{"compound": "Na2AgPS4", "space_group": "I-4", "method": "LDA", "calculated minimum direct energy gap [eV]": 1.503}
{"compound": "MgHg2Zn3Te6", "space_group": "P3m1", "system": "-2.4% biaxial strain in the (10-10) plane", "method": "SevenNet-l3i5 (machine-learned potential)", "strain energy per atom [meV/atom]": 7.099, "mean in-plane stress (negative in compression) [GPa]": -1.435}
{"compound": "tetragonal Au₄W", "space_group": "I4/m", "method": "rev-vdW-DF2", "average DOS within approximately ±0.2 eV of the Fermi level [states/eV per atom]": 0.982}
{"compound": "rhombohedral CdNaI₃", "space_group": "R3̄", "system": "+2% isotropic strain within the (0001) plane", "method": "r²SCAN", "harmonic mean of the directional hole effective masses [m_0]": 1.554}
{"compound": "AlNbO4", "space_group": "P21212", "system": "+1% biaxial strain in the (100) plane", "method": "PBEsol", "cell parameter a [angstrom]": 4.445, "unit-cell parameter b [angstrom]": 4.986, "cell parameter along the c axis [angstrom]": 5.543, "ρ [g/cm³]": 4.971, "average nearest-neighbor distance ⟨dNN⟩ [angstrom]": 1.923, "shortest Al–X distance (X in the first shell) [angstrom]": 1.881}
{"compound": "Zr3S5Se", "space_group": "R3", "method": "rev-vdW-DF2", "calculated minimum direct energy gap [eV]": 1.251}
{"compound": "TiCrIr6", "space_group": "P4/mmm", "method": "PBEsol+DMFT", "highest long-lived on-site d-electron moment in the paramagnetic (PM) phase [μ_B]": 0.629, "largest instantaneous d-shell moment m_inst [μ_B]": 2.131, "mass enhancement m*/m": 1.244}
{"compound": "monoclinic C₄H₇I₂NS₂", "space_group": "Cc", "system": "at 10 GPa", "method": "MS-PBEl", "remark": "doubtful", "electron effective mass [m_0]": 2.42}
{"compound": "monoclinic C₈H₇NSe₂", "space_group": "P2₁", "method": "r2SCAN+D3(BJ)", "atomic volume [A^3/atom]": 11.8}
{"compound": "monoclinic Ga₅Cu₂Ag", "space_group": "Cm", "method": "HSE06", "enthalpy of formation [eV/atom]": -0.01}
{"compound": "SrPdFeAl5", "space_group": "Imm2", "method": "r2SCAN+rVV10", "enthalpy of formation [eV/atom]": -0.40}
{"compound": "TiPdGe", "space_group": "Pnma", "observed": "TiPdGe (P-62m): volume 15.52 Å³/atom (293 K, diffraction)", "method": "PBEsol", "atomic volume [A^3/atom]": 15.2}
{"compound": "orthorhombic Cu₄Pd₈Sc₃Y", "space_group": "Immm", "system": "-0.75% axial strain in the [001] direction", "method": "PET-OMat-S (machine-learned potential)", "strain energy per atom [meV/atom]": 0.353, "uniaxial tensile stress (negative in compression) [GPa]": -1.018}
{"compound": "rhombohedral Cu₄Pt₃", "space_group": "R3m", "method": "r²SCAN", "cell parameter a [angstrom]": 2.697, "cell parameter along the c axis [angstrom]": 44.71, "ρ [g/cm³]": 14.84, "average nearest-neighbor distance ⟨dNN⟩ [angstrom]": 2.579, "shortest Cu–X distance (X in the first shell) [angstrom]": 2.503, "first-shell Cu bond distance (max.) [angstrom]": 2.697}
{"compound": "monoclinic PbRb₂Br₄", "space_group": "C2/m", "system": "with the lattice vectors of Rb₂PbI₄", "method": "HSE06", "calculated energy band gap [eV]": 3.50}
{"compound": "monoclinic Al₉Mn₃Y", "space_group": "C2/m", "method": "PBEsol", "atomic volume [A^3/atom]": 14.8}
{"compound": "rhombohedral PtSnNbTe₆", "space_group": "R3", "method": "LDA", "calculated energy band gap [eV]": 0.00}
{"compound": "tetragonal SnHf₂GeO₈", "space_group": "I4̄m2", "system": "shear strain of +1.5% between the [110] and [001] directions", "method": "r²SCAN", "remark": "doubtful", "harmonic mean of the directional hole effective masses [m_0]": 1.557}
{"compound": "triclinic C₁₈H₁₂CuS₁₂", "space_group": "P1̄", "observed": "volume 12.90 Å³/atom (293 K, diffraction)", "method": "r2SCAN+D3(BJ)", "atomic volume [A^3/atom]": 12.5}
{"compound": "triclinic C₁₈H₁₂N₄", "space_group": "P1̄", "system": "at 1.5 GPa", "method": "PBEsol+D3(BJ)", "remark": "doubtful", "harmonic mean of the directional hole effective masses [m_0]": 0.662}
{"compound": "hexagonal ScHf₂N", "space_group": "P6₃/mmc", "method": "PET-OMat-S (machine-learned potential)", "remark": "without LO-TO splitting", "highest Γ-point phonon frequency [cm⁻¹]": 477}
{"compound": "orthorhombic Al₅LiIr₆", "space_group": "Cmmm", "system": "+1% axial strain in the [001] direction", "method": "PBEsol", "remark": "doubtful", "strain energy per atom [meV/atom]": 1.258}
{"compound": "ZrAu4", "space_group": "I4/m", "system": "+2% biaxial strain in the (001) plane", "method": "HSEsol+SOC", "calculated energy band gap [eV]": 0.00}
{"compound": "monoclinic Cu₅Ni₂Ru", "space_group": "C2/m", "method": "SCAN", "remark": "doubtful: it includes the strain energy of another functional's geometry", "enthalpy of formation [eV/atom]": 0.15}